Computed values

| compound | symmetry | case | theory | cell volume per atom [Å^3/atom] | measured |
|---|---|---|---|---|---|
| InScYN3 | No. 156 | - | MACE-MPA-0 (machine-learned potential) | 13.1 | - |
| VTiHf2O8 | No. 12 | - | PET-OMat-S (machine-learned potential) | 11.6 | - |
| BaBiO2Br | I4mm | - | PBEsol+D3(BJ) | 21.3 | - |
| NiPtSi2 | No. 31 | ordered, space group Pm, 100% unlike pairs | PET-OMat-S (machine-learned potential) | 13.8 | - |
| MgGeO3 | No. 8 | - | rigid-ion Morse (force field) | 10.9 | MgGeO3 (C2/c): volume = 10.88 Å³/atom (293 K, diffraction) |
| B33 ZrCu | - | uniaxial [001] strain of +2% | SevenNet-0 (machine-learned potential) | 17.7 | - |
| CoZrAs | No. 131 | - | DFT-PBE | 17.4 | - |
| InLiS2 | No. 156 | - | DFT-PBE | 24.2 | InLiS2 (Pna21): volume = 22.43 Å³/atom (diffraction) |
| Nb6W | No. 69 | - | DFT-PBEsol | 17.1 | - |
| Sn2ScKO6 | No. 38 | - | DFT-r2SCAN | 13.3 | - |
| ZnSiN2 | P-6m2 | - | PBE+D3(BJ) | 11.5 | - |
| Na2SeCl3I3 | R3m | at 2 GPa | DFT-PBEsol | 29.3 | - |
| ReMo3S8 | No. 44 | - | rev-vdW-DF2 | 18.0 | - |
| Ni2CoSi6 | No. 164 | - | SCAN | 12.6 | - |
| Ge3C | No. 156 | under 8 GPa | DFT-PBE | 16.5 | - |
| AlGa2As3 | No. 44 | (001)-plane biaxial strain: -1.5% | DFT-r2SCAN | 22.4 | - |